According to r2SCAN, CuKSe in I4/m, #87 has a volume of 25 Å³ per atom. In experiments on CuKSe (P63/mmc), the volume is 24.06 Å³/atom (diffraction).